Computed values

crystal; symmetry; system; method; remark; result; observed
ZrHf2Ba3O9; P-3m1; neutral oxygen-site vacancy (next to 1 Hf and 1 Zr), 45 atoms/cell; r2SCAN; -; "theoretical max. energy gap near EF 3.155 eV; theoretical energy separation between the highest filled and lowest empty states 0.772 eV"; -
NpSeO5; P21/m; -; rVV10+U; -; total magnetic moment per atom 0.14 μB/atom; -
Ir2RhTe6; C2/m; -; PET-MAD-S 1.6 (machine-learned potential); -; heat of formation -0.38 eV atom⁻¹; -
Cu8P; I4/mmm; neutral phosphorus on the copper site (next to 10 Cu and 2 P), 27 atoms/cell; HSE06; -; density of electronic states g(E) within roughly 0.4 eV on either side of the Fermi level 0.243 states/eV per atom; -
cubic antiperovskite Cu3PdN; -; phosphorus dopant on a nitrogen site, 1 in every 7 substituted; PBEsol; -; density of electronic states g(E) within roughly 0.4 eV on either side of the Fermi level 0.133 states/eV per atom; -
M-YTaO4; C2/c; Li substituting for Ta, 1 in 8; HSE06; doubtful: a hybrid seldom loses a moment, so this one has probably kept a false state from its start; "theoretical max. energy gap near EF 2.813 eV; theoretical energy separation between the highest filled and lowest empty states 2.675 eV; total spin magnetic moment of the cell 0.000 μ_B; maximum local spin moment 0.801 μ_B"; undoped YTaO4 (C2/c): band gap = 5.0 eV (transmittance)
Cs3K2AgSb2; C2/m; -; PBEsol; -; volume 40.2 Å^3/atom; -
CuScCaS2Te; Cmcm; neutral copper interstitial, 36-atom supercell, referenced to the pure elements; HSE06; doubtful: it includes the strain energy of another functional's geometry; ΔEf 1.31 eV; -
Zn2MgCaSe4; Amm2; -; MGGAC; -; theoretical energy band gap 2.91 eV; -
CrNb4N5(100) surface; I4/m; 10.3 Å thick layer; r2SCAN+rVV10; doubtful: it includes the strain energy of another functional's geometry; surface energy γ 1.99 J/m²; -
CsRb2Au3SbAs; R3m; -; PBEsol; doubtful; static k value 14.0; -
Al4Ni2PtIr(100) surface; I4mm; 8.1 Å thick layer; r2SCAN; -; surface energy γ 1.68 J/m²; -
ZnBi2F12; -; neutral Bi vacancy in a sheet, 30-atom cell; PBEsol; doubtful; conduction band minimum below the vacuum level 9.58 eV; -
Ga3N2P; R3; -; MS1; -; "theoretical max. energy gap near EF 0.350 eV; theoretical energy separation between the highest filled and lowest empty states 0.350 eV"; -
CoRuLaB2(100) surface; I-4m2; 7.5 Å thick layer; BEEF-vdW; -; work function Φ 4.22 eV; -
cubic BP; -; antimony dopant on a boron site, 1 in every 27 substituted; HSE06; -; "theoretical max. energy gap near EF 1.505 eV; theoretical energy separation between the highest filled and lowest empty states 0.000 eV"; undoped BP (F-43m): band gap = 2.0 eV (300 K)
PtTl2Cl6; Fm-3m; -; HSE06; -; "theoretical max. energy gap near EF 3.033 eV; theoretical energy separation between the highest filled and lowest empty states 3.033 eV"; -
Al3CuPd2; P-3m1; -; EAM (force field); -; lowest q = 0 optical phonon frequency ν_opt (minus sign if imaginary) 43.61 1/cm; -
Mo7Ta(10-10) surface; R-3m; 3.9 Å thick layer; HSE06; -; density of electronic states g(E) within roughly 0.2 eV on either side of the Fermi level 0.611 states/eV per atom; -
Cs2ThCl6; Fm-3m; -; PBEsol; -; heat of formation -2.21 eV atom⁻¹; Cs2ThCl6 (P-3m1): formation enthalpy = -2128 kJ/mol, or -2.451 eV/atom (298 K, solution calorimetry in hydrochloric acid)
LaCaS2; -; (110) surface slab, t_film ≈ 12 Å, surface ∥ parent {100}_cubic; HSE06; -; theoretical energy band gap 0.00 eV; -
GaIn4PSb4(010) surface; Cm; 8.9 Å thick layer; r2SCAN; -; conduction band minimum below the vacuum level 3.77 eV; -
3R-InAgO2; -; tungsten dopant on a silver site, 1 in every 7 substituted; r2SCANh; doubtful: the moment doesn't fit the electron count, so bands are partly filled on this k-mesh; "theoretical max. energy gap near EF 0.330 eV; theoretical energy separation between the highest filled and lowest empty states 0.000 eV; total spin magnetic moment of the cell 1.25 μ_B; maximum local spin moment 0.580 μ_B"; InAgO2 (R-3m): optical gap = 2.1 eV (from a Tauc plot, at an unstated temperature, by diffuse reflectance, on a powder)
CrAuSe4; P2/m; neutral Au vacancy, 24-atom cell, from the pure elements; WC; doubtful: it includes the strain energy of another functional's geometry; ΔEf 1.46 eV; -
TiFeSi; P-62m; V substituting for Ti, 1 in 9; r2SCAN; -; "density of electronic states g(E) within roughly 0.4 eV on either side of the Fermi level 0.573 states/eV per atom; spin polarization P close to the Fermi level 12.02 %; total spin magnetic moment of the cell 9.44 μ_B; maximum local spin moment 1.485 μ_B"; -
Ga4In3AsSb6; Cm; neutral indium-site vacancy (site 1 of 3), 42-atom supercell, referenced to the pure elements; SevenNet-0 (machine-learned potential); -; ΔEf 0.88 eV; -
BSe; R3m; sheet, 1 layer; r2SCAN+D3(BJ); -; directional harmonic mean hole mass ⟨1/mh*⟩⁻¹ 0.213 mₑ; -
Cu2SrB2O6; I4/mcm; scandium dopant on a strontium site, 1 in every 4 substituted; PBEsol; not the ground state; ΔE_sub 0.02 eV; -
Ta3Ge2(100) surface; P4/mbm; 6.8 Å thick layer; r2SCAN+SOC; -; density of electronic states g(E) within roughly 0.2 eV on either side of the Fermi level 0.781 states/eV per atom; -
CuTiSb(001) surface; I4/mmm; 13.4 Å thick layer; vdW-DF2; -; work function Φ 4.23 eV; -
Nb2TaHfC4(11-20) surface; R3m; 7.9 Å thick layer; HSE06; -; work function Φ 3.65 eV; -
W4V5Ta; P4/mmm; -; r2SCAN; -; volume 14.7 Å^3/atom; -